{"formula": "Au3Cu", "sg": "I4/mmm", "case": "-1.2% biaxial strain in the (100) plane", "expt.": "unstrained Au3Cu (Pm-3m): volume 17.07 Å³/atom (diffraction)", "xc": "DFT (PBEsol)", "V/N [Å³/atom]": 15.7}
{"formula": "Ta2Mo3C2N3", "sg": "P3m1", "xc": "SevenNet-l3i5 (machine-learned potential)", "V/N [Å³/atom]": 10.6}
{"formula": "SiS2", "sg": "Pna21", "case": "-0.75% biaxial strain parallel to (001)", "expt.": "unstrained SiS2 (I-42d): volume 21.34 Å³/atom (diffraction)", "xc": "DFT (r2SCAN)", "V/N [Å³/atom]": 21.9}
{"formula": "Hf3Zr3As3P2N", "sg": "Cm", "xc": "hybrid DFT (HSE06)", "V/N [Å³/atom]": 17.8}
{"formula": "ordered KCl0.5Br0.5", "sg": "P4/mmm", "xc": "PBEsol+D3(BJ)", "V/N [Å³/atom]": 30.7}
{"formula": "AgSnSb", "sg": "F-43m", "case": "uniaxial [001] strain of +2.25%", "xc": "vdW-DF2", "V/N [Å³/atom]": 30.7}
{"formula": "IrRuGe4", "sg": "P4/mmm", "xc": "MACE-MPA-0 (machine-learned potential)", "V/N [Å³/atom]": 17.3}
{"formula": "ZnBiAsSe", "sg": "R3m", "xc": "PET-OMat-S (machine-learned potential)", "V/N [Å³/atom]": 30.7}